Simulation summary

[MS-B86bl] Pd7Ag2, (10-11) film, about 11 Å thick ({311} on the underlying cubic axes), with Au for the outermost Ag: computed band gap = 0.0 eV
[vdW-DF-cx] Ge₂SnClF₇ (Cm, monoclinic): computed band gap = 2.9 eV
[HSE03] Ag₂GaBO₄ (I4̄, tetragonal): computed band gap = 1.8 eV
[DFT (r2SCAN)] LaScAl2 (P4/mmm), (110) surface, 5.0 Å film: computed band gap = 0.0 eV
[DFT-PBEsol] Rh₅Pt₂(100) slab (I4/mmm, tetragonal), 5.4 Å thin film: computed band gap = 0.0 eV
[HISS] HfAlC₂(110) slab (P4/mmm, tetragonal), 13.5 Å thin film: computed band gap = 0.0 eV
[DFT-PBEsol] V2MnNi3Ga2 (Pn-3m): computed band gap = 0.0 eV
[DFT (r2SCAN)] Pb3SnSe4 (P4/mmm) (remark: doubtful: the gap is so narrow that the bands may be crossed or inverted): computed band gap = 0.1 eV
[hybrid DFT (HSE06)] PtNi₃(010) slab (C2/m, monoclinic), 6.5 Å thin film: computed band gap = 0.0 eV
[WC] Sc₄AsS₃(100) slab (I4/mmm, tetragonal), 7.8 Å thin film: computed band gap = 0.0 eV
[hybrid DFT (HSE06)] Cs₂KIrF₆(110) slab (Fm3̄m, cubic), 9.6 Å thin film: computed band gap = 3.4 eV
[HSE06+D3(BJ)] V₂Pt₃S₃Se₇ (Cm, monoclinic), two-dimensional (2D) nanosheet, 1-layer-thick film: computed band gap = 0.9 eV
[vdW-DF2] HfTaZr (P3m1, trigonal): computed band gap = 0.0 eV
[hybrid DFT (HSE06)] Mg₂LaAs₂(112̄0) slab (P3̄m1, trigonal), 10.9 Å thin film: computed band gap = 0.0 eV
[DFT-PBEsol] VPd2NiGe2 (P21/m), (100) surface, 12.4 Å film: computed band gap = 0.0 eV
[hybrid DFT (HSE06)] Ti4AuZnC2 (P-6m2): computed band gap = 0.0 eV
[hybrid DFT (HSE06)] Ca3Mg2Al (P4/mmm), (110) surface, 8.1 Å film: computed band gap = 0.0 eV
[hybrid DFT (HSE06)] ordered In₀.₂Al₀.₈P₀.₈As₀.₂(112̄0) slab (R3m, rhombohedral), 5.9 Å thin film: computed band gap = 1.1 eV
[HSEsol+SOC] PdTl₂ (I4/mcm, tetragonal): computed band gap = 0.0 eV [lab value: band gap = 0 eV (C16, a metal, no gap)]
[DFT-PBEsol] Y₂RhNiAl(100) slab (Imm2, orthorhombic), 6.2 Å thin film: computed band gap = 0.0 eV
[hybrid DFT (HSE06)] ZrW2O8 (C2/c): computed band gap = 4.5 eV [lab value: ZrW2O8 (P213): optical gap = 4.0 eV (at an unstated temperature)]
[HISS] NbVO₅ (P2₁/m, monoclinic): computed band gap = 4.3 eV
[DFT-PBEsol] LaPd₅Ag₂ (I4/mmm, tetragonal): computed band gap = 0.0 eV
[r2SCAN+D3(BJ)] 12H-CdI₂ (P3̄m1, trigonal), two-dimensional (2D) nanosheet, 1-layer-thick film: computed band gap = 2.9 eV [lab value: bulk CdI2 (phase not stated): band gap = 3.5 eV]